Computed values

At the DFT (PBE) level, CdZnSn₂O₆ [R3] (R3 ordering, 23% unlike pairs) shows a density of 6.534 g/cm³, a mean distance to the nearest neighbour of 2.047 Å, a lattice constant a of 5.498 Å and a lattice constant c of 29.77 Å.
In experiments on Pb2FeTaO6 (alloy, R3m), the ordered moment is 3.08 μB (for Fe, 10 K, neutron powder diffraction). At the DFT (PBEsol) level, lead iron tantalate (Pb₂FeTaO₆) [P4/mmm] shows a density of states within about 0.2 eV of the Fermi level of 0.308 states/eV per atom, a spin polarisation near the Fermi level of -49.00 % and a largest spin moment on one atom of 3.122 μB.
At the DFT (LDA) level, LuNbO2Se2 [P-4m2] shows a lattice constant a of 3.515 Å, a lattice constant c of 8.920 Å, a density of 6.897 g/cm³, a mean distance to the nearest neighbour of 2.243 Å, a shortest distance from Se to its first shell of neighbours of 2.423 Å and a longest distance from Se to its first shell of neighbours of 2.423 Å.
At the optB88-vdW level, AgCuF₂ [P4/mmm] shows a mean Fermi velocity of 1.723 10⁵ m/s.
According to PBE+D3(BJ), NbWS2Te2 [P3m1] (-1% uniaxial strain along [1-100]) has a volume of 21.3 Å³ per atom.
According to DFT (PBE), BeZnO₂ [Pmn2₁] (-3% biaxial strain parallel to (001)) has a lattice constant a of 2.849 Å, a lattice constant b of 5.240 Å, a lattice constant c of 4.843 Å, a density of 4.887 g/cm³, a mean distance to the nearest neighbour of 1.711 Å and a shortest distance from Be to its first shell of neighbours of 1.589 Å.
At the DFT (PBEsol) level, hexagonal niobium diboride shows a bulk modulus of 303 GPa.
Experiment gives unstrained Y3Au3Sb4 (I-43d) a density of 9.35 g/cm³ (directly measured density). At the DFT (r2SCAN) level, Y₃Au₃Sb₄ [I4̄3d] (+2.4% biaxial strain parallel to (001)) shows a density of 8.928 g/cm³, a mean distance to the nearest neighbour of 2.868 Å, a shortest distance from Sb to its first shell of neighbours of 2.785 Å, a longest distance from Sb to its first shell of neighbours of 2.827 Å and a strain normal to the (001) plane of -1.855 %.
At the DFT (PBE) level, WGeSiO6 [P2] shows a density of 3.738 g/cm³, a mean distance to the nearest neighbour of 1.698 Å, a lattice constant a of 5.463 Å, a lattice constant b of 5.493 Å, a lattice constant c of 5.791 Å and a β of the conventional cell of 103.4 °.
In the lab, RuTa (Pm-3m) shows a volume of 16.19 Å³/atom (diffraction). At the DFT (PBE) level, beta-RuTa shows a volume of 16.0 Å³ per atom.
At the DFT (r2SCAN) level, Tl₂Hf₂MnF₁₄ [C2/m] shows a net moment of 0.26 μB per atom.
According to HSE06@PBE, K₂Na₃Ag₃Se₄ [Cm] (+2% biaxial strain parallel to (001)) has a calculated smallest direct gap of 1.818 eV.
According to optB88-vdW, CuSnO₂ [P4mm] (-1% biaxial strain parallel to (001)) has a mean Fermi velocity of 4.931 10⁵ m/s.
At the MACE-MPA-0 (machine-learned potential) level, Ca₆AuSiN₂ [Fm3̄m] (same cell size and shape as Ca₆SiGeN₂) shows a shear modulus (Hill average) of 29.61 GPa, a Young's modulus (Hill average) of 72.07 GPa, an elastic constant C11 of 75.53 GPa, an elastic constant C12 of 25.90 GPa, an elastic constant C44 of 33.32 GPa and a Poisson's ratio (Hill average) of 0.217.
At the DFT (r2SCAN) level, GeSi₃O₈ [P4̄] (+1.5% biaxial strain parallel to (001)) shows a lattice constant a of 5.014 Å, a lattice constant c of 7.371 Å, a density of 2.552 g/cm³, a mean distance to the nearest neighbour of 1.627 Å, a shortest distance from O to its first shell of neighbours of 1.618 Å and a longest distance from O to its first shell of neighbours of 1.731 Å.
At the DFT (LDA) level, In3AlPAs3 [R3m] (+1.5% biaxial strain in the (0001) plane) shows a strain normal to the (0001) plane of -0.887 %.
According to DFT (PBE), Cd₂Bi₂O₇ [C2/m] has a lowest optical phonon at the zone centre (negative if imaginary) of -92.91 cm⁻¹.
When Co (Fm-3m) is measured, the Young's modulus is 199.7 GPa (β (fcc), 298 K) and the C11 is 225 GPa (298 K). When Co (P63/mmc) is measured, the shear modulus is 75 GPa. At the vdW-DF2 level, cobalt (Co) [Fm3̄m] shows a density of states within about 0.2 eV of the Fermi level of 1.245 states/eV per atom, a mean Fermi velocity of 3.582 10⁵ m/s, a spin polarisation near the Fermi level of -75.94 %, a shear modulus (Hill average) of 78.29 GPa, a Young's modulus (Hill average) of 204.8 GPa and an elastic constant C11 of 237.8 GPa.
At the PBE+U level, manganese tetraborate (MnB₄O₇) [Pmn2₁] shows an energy of formation of -2.67 eV per atom.
At the DFT (r2SCAN) level, WMo [Cmmm] shows a density of states within about 0.2 eV of the Fermi level of 0.476 states/eV per atom and a mean Fermi velocity of 8.254 10⁵ m/s.
According to LAK, L12 Pt₃In has a density of states within about 0.2 eV of the Fermi level of 0.761 states/eV per atom and a mean Fermi velocity of 4.023 10⁵ m/s.
According to r2SCAN+rVV10, TiPtSi [Pnma] has a lowest optical phonon at the zone centre (negative if imaginary) of 77.68 cm⁻¹.
At the PET-MAD-S 1.6 (machine-learned potential) level, TaNbC₂ [P6̄] shows a volume of 12.3 Å³ per atom.
According to HSE06@PBE, rhombohedral double perovskite Ba₂BiSbO₆ (+0.8% biaxial strain parallel to (101̄0)) has a calculated band gap of 2.89 eV.
At the PBE0@PBE level, YLuAl₂O₆ [P3̄m1] (+2% biaxial strain parallel to (101̄0)) shows a calculated band gap of 6.04 eV.
According to DFT (r2SCAN), 3R-ScAgO₂ has a mean electron mass of 0.59 electron masses.
According to DFT (PBE), AgAuSn₆Bi₂ [C2] (remark: doubtful: it includes the strain energy of another functional's geometry) has an energy of formation of 0.05 eV per atom.
At the PET-OMat-S (machine-learned potential) level, Ti₃Co₃Ge₂Si [P6̄] shows a lowest optical phonon at the zone centre (negative if imaginary) of 45.78 cm⁻¹.
According to SCAN, SrAl₂Si₂ [P3̄m1] has an energy of formation of -0.35 eV per atom.
According to DFT (PBE), Mn₃Ag₂Cu [P3m1] (remark: doubtful) has a density of 8.231 g/cm³, a mean distance to the nearest neighbour of 2.667 Å, a lattice constant a of 2.796 Å, a lattice constant c of 26.47 Å and a mean distance from the Mn site to its 12 nearest neighbours of 2.738 Å.
Experiment gives CrBr3 (R-3) an ordered moment of 2.83 μB (rhombohedral BiI3 type, for Cr, polarized neutron diffraction). According to HSEsol, chromium tribromide (CrBr₃) [R3̄] has a largest spin moment on one atom of 3.114 μB.
According to DFT (PBEsol), Cu₂ScAlO₄ [P6̄m2] (+1.5% biaxial strain parallel to (112̄0)) has a strain normal to the (11-20) plane of -1.141 %.